First-principles data

We ran r2SCAN on the (111) BFN2Sr2 surface [#62] and found that its specific surface energy is 0.78 J/m2.
We ran r2SCANh on AsCaCr4Mg4NaO24Si5 [#120] and found that its magnetic moment per atom is 0.00 μB per atom.
We ran r2SCAN on Mg16O32SbZr7 [#10] and found that its magnetic moment per atom is 0.00 μB per atom.
When the (01-1) AsBGe22Ni20Pt4 surface [#1] (no spin) is calculated with r2SCAN, the specific surface energy is 1.38 J/m2.
When AsBiO3 [#14] is calculated with r2SCAN, the V/N is 15.6 Å³/atom.
When AgSb4Te4F30 [I-4] is calculated with r2SCAN+rVV10, the E_f is -2.23 eV per atom.
When Cd3Sn2TeI4Br4 [P3m1] is calculated with r2SCAN+rVV10, the E_f is -0.67 eV per atom.
When O10SnSr4Ti2 [#64] is calculated with HSE06, the magnetic moment per atom is 0.00 μB per atom.
We ran r2SCAN on NaY11C6 [R-3m] and found that its V/N is 23.4 Å³/atom.
Experimentally, InN (P63mc) has a bulk modulus of 126 GPa (powder). When InN [#223] is calculated with r2SCAN+rVV10, the K0 is 114 GPa.
When the (100) La2O4Sr surface [#227] is calculated with r2SCAN (remark: may be polar), the specific surface energy is 1.12 J/m2.
When TiTa3Ni12 [P4/mmm] is calculated with r2SCAN, the G is 103 GPa and the elastic modulus is 270 GPa.
When IrIn3 [Cmcm] is calculated with r2SCAN, the calculated density is 10.66 g/cm^3, the decomposition energy (negative if stable) is 26 meV/atom, the cohesion energy is 3.82 eV per atom and the total DOS at the Fermi energy is 0.34 per eV per atom.
We ran HSEsol on Ag15Ba16Sb15SiTe [#38] and found that its theoretical bandgap is 0.00 eV.
When H_i in Hf2MgN6Ti3 [#12] is calculated with r2SCAN, the single-atom hydrogen binding energy in the host is -2.00 eV, the partial atomic volume of a single added H atom is 4.6 Å3 and the M_tot(host cell + one H atom) − M_tot(host cell) is 0.00 μB.
We ran HSE06 on Ba3Ge5Si [#157] and found that its theoretical bandgap is 0.00 eV.
When Cd2LiTe4Tl [#121] is calculated with the study of doping limits (r2SCAN+rVV10, against HSE06's band edges), the p-type doping limit relative to the valence band maximum is 0.61 eV and the n-type dopability limit below the conduction-band minimum (CBM) is 0.55 eV.
When Hf3Ni4Si4 [Immm] is calculated with r2SCAN, the calculated density is 9.63 g/cm^3, the decomposition energy (negative if stable) is -24 meV/atom, the cohesion energy is 6.00 eV per atom and the total DOS at the Fermi energy is 0.22 per eV per atom.
When CaCo7Si3 [#129] is calculated with r2SCAN, the K0 is 89 GPa.
When Nb12O44Sn7 [#2] is calculated with r2SCAN, the V/N is 12.2 Å³/atom.
When In8Mg8Ni7Rh8Ru [#119] is calculated with r2SCAN, the decomposition energy (negative if stable) is 16 meV/atom and the total DOS at the Fermi energy is 0.26 per eV per atom.
When the (001) surface of Ba2PdGe [P21/m] is calculated with PBEsol, the specific surface energy is 0.35 J/m2.
When Al2HgS4 [#112] is calculated with an optimally tuned hybrid (PBE-based), the tuned SR EXX fraction is 33.1 % and the Wannier spread Ω of the orbital used for tuning is 1.93 Å².
We ran r2SCAN+rVV10 on BaCaTe2 [#166] and found that its G is 22 GPa and its elastic modulus is 54 GPa.
We ran r2SCAN on As2Fe5Te2 [#12] and found that its V/N is 17.8 Å³/atom.
We ran r2SCAN on HfO6V3 [#146] (remark: the magnetic order is undecided) and found that its magnetic moment per atom is 0.00 μB per atom.
We ran r2SCAN+rVV10 on BrLiO2Te [#11] and found that its magnetic moment per atom is 0.00 μB per atom.
When NiSSe [#74] is calculated with r2SCAN, the K0 is 56 GPa.
When N3Re4Ti [#187] is calculated with r2SCAN, the E_f is -0.51 eV per atom.
When Pr4Ga2O9 [P21/c] is calculated with r2SCAN, the K0 is 121 GPa.
We ran r2SCAN on the (10-18) N3TaTi2 surface [#194] and found that its specific surface energy is 2.54 J/m2.
When K2O4RbV [#62] is calculated with derived from the study of a defect (r2SCAN, against HSE06's band edges), and from the study of self-trapping (r2SCAN, with the carrier's self-interaction removed), the hole-to-proton replacement energy is -1.35 eV.